## L12 Ag3Mg (Pm-3m), (111) surface plane, 7.2 Å thin film
PBE+D3(BJ) results
remark: doubtful: the k-mesh, or the interpolation on it, may be too coarse
D(E) averaged from about 0.2 eV below to about 0.2 eV above EF: 0.415 states/eV per atom

## Ga2NP (R3m)
GGA-PBE results
volume per atom: 16.2 A^3/atom

## diamond cubic Si (Fd-3m), (111) surface, 9.4 Å film, hydrogen-capped
LAK results
calculated Eg (direct): 2.532 eV
measured: bulk Si (Fd-3m): smallest direct gap = 3.4 eV (298 K, at Γ)

## TiCoSi (Pnma)
GGA-PBEsol results
formation energy from the elements: -0.88 eV per atom

## ordered CdTe0.25S0.75 (P-43m), P_S center, 1 in every 12 substituted
GGA-PBE results
calculated largest gap near EF: 0.542 eV
calculated E_gap (HOMO-LUMO): 0.000 eV

## HfZrGe2O8 (I-4m2)
GGA-PBE results
volume per atom: 12.1 A^3/atom

## Sr (Im-3m)
GGA-PBE results
unit-cell edge length a: 4.756 Å
density ρ: 2.704 g/cc
mean nearest-neighbour distance: 4.119 Å
average distance d_avg from Sr to the 8 nearest atoms: 4.119 Å
measured: a = 4.85 Å (γ (bcc), high-temperature phase), density = 2.52 g/cm³ (γ, bcc, high-temperature phase, actual measurement temperature unclear)

## ruthenium monoaluminide (R-3m), neutral V_Ru center, biaxially strained by +1% in the (111) plane, cell of 32 atoms
GGA-PBEsol results
D(E) averaged from about 0.4 eV below to about 0.4 eV above EF: 0.731 states/eV per atom

## Mg2SSe (R3m)
GGA-PBEsol results
calculated largest gap near EF: 2.601 eV
calculated E_gap (HOMO-LUMO): 2.601 eV

## niobium monoarsenide (I4_1md), (110) surface plane, 7.3 Å thin film
r2SCAN meta-GGA results
remark: doubtful: it includes the strain energy of another functional's geometry
surface energy γ: 1.96 J m-2

## Si4GeC3 (P-43m), neutral Ge_Si center, 32-atom supercell, referenced to the pure elements
GGA-PBEsol results
remark: doubtful: it includes the strain energy of another functional's geometry
formation enthalpy: 0.73 eV

## Mo3Re (P4/mmm)
GGA-PBEsol results
D(E) averaged from about 0.4 eV below to about 0.4 eV above EF: 0.809 states/eV per atom
VRH shear modulus G: 132.7 GPa
Hill Young's modulus EH: 348.2 GPa
C11: 480.2 GPa
C12: 230.1 GPa
C13: 217.4 GPa

## In2GaP2As (Imm2)
GGA-PBEsol results
volume per atom: 24.4 A^3/atom

## monoclinic InGaO3 (C2/m), (001) surface plane, 5.9 Å thin film
rev-vdW-DF2 results
ionisation energy: 6.90 eV

## WPt3 (I4/mmm), (100) surface plane, 3.9 Å thin film
r2SCAN meta-GGA results
D(E) averaged from about 0.2 eV below to about 0.2 eV above EF: 0.766 states/eV per atom

## AuTl2 (I4/mcm)
r²SCAN+D3(BJ) results
D(E) averaged from about 0.4 eV below to about 0.4 eV above EF: 0.420 states/eV per atom

## Hf3Ge2 (P4/mbm), (100) surface plane, 7.1 Å thin film
rVV10 results
D(E) averaged from about 0.2 eV below to about 0.2 eV above EF: 1.088 states/eV per atom

## Al4SnGeSi2O14 (Cm)
GGA-PBE results
average distance d_avg from Ge to the 4 nearest atoms: 1.832 Å
average distance d_avg from Sn to the 4 nearest atoms: 2.004 Å

## Mg2Cd2I5Cl3, sheet
GGA-PBEsol results
calculated energy band gap: 2.09 eV

## Ga2Al2GeO8 (C2/m)
GGA-PBEsol results
volume per atom: 10.3 A^3/atom

## icosahedral boron arsenide (B6As)
GGA-PBE results
remark: doubtful: it includes the strain energy of another functional's geometry
formation energy from the elements: -0.17 eV per atom

## Ta8BC3 (P422)
r2SCAN meta-GGA results
formation energy from the elements: -0.29 eV per atom

## Li3Al2 (R-3m), Sn_Al center, biaxially strained by +1% in the (0001) plane ({111} in cubic notation), substituted fraction 1/14
GGA-PBE results
remark: doubtful: it includes the strain energy of another functional's geometry
energy of substitution: -0.44 eV

## W2MoSi6 (Fmmm), (001) surface plane, 20.4 Å thin film
rev-vdW-DF2 results
D(E) averaged from about 0.2 eV below to about 0.2 eV above EF: 0.303 states/eV per atom

## SnNbS4 (P3m1), Al_Nb center, 1 in every 4 substituted
rev-vdW-DF2 results
D(E) averaged from about 0.4 eV below to about 0.4 eV above EF: 0.236 states/eV per atom

## ScSbSeTe2 (R3m), nanosheet, 2-layer
r²SCAN+D3(BJ) results
cleavage energy Ecl: 0.40 J m-2

## Sn2PbSi (R3m), (11-20) surface, 6.7 Å film
r2SCAN meta-GGA results
surface energy γ: 0.69 J m-2

## Ba3Ac (P6_3/mmc), neutral V_Ac center, Ba-rich case, periodic cell with 24 atoms
r2SCAN meta-GGA results
formation enthalpy: 0.90 eV

## magnesium monoxide, neutral V_Mg center, simulation box of 54 atoms
WC results
total spin moment per cell: 1.995 μ_B
maximum atom-resolved spin moment: 0.195 μ_B

## MnRuP2 (Pmc2_1), (010) surface plane, 12.2 Å thin film
r²SCAN+rVV10 results
magnetization M: 0.52 μB per atom

## layered lithium cobalt dioxide (R-3m)
GGA-PBEsol results
unit-cell edge length a: 2.815 Å
c-axis length: 13.80 Å
density ρ: 5.149 g/cc
mean nearest-neighbour distance: 1.951 Å
shortest interatomic contact: 1.908 Å
measured: a = 2.814, c = 14.043 Å (layered rhombohedral (alpha-NaFeO2 type), hexagonal setting, powder XRD), density = 5.03 g/cm³

## ScVB2 (P2_1/m), (010) surface plane, 4.6 Å thin film
GGA-PBE results
remark: doubtful: it includes the strain energy of another functional's geometry
surface energy γ: 2.55 J m-2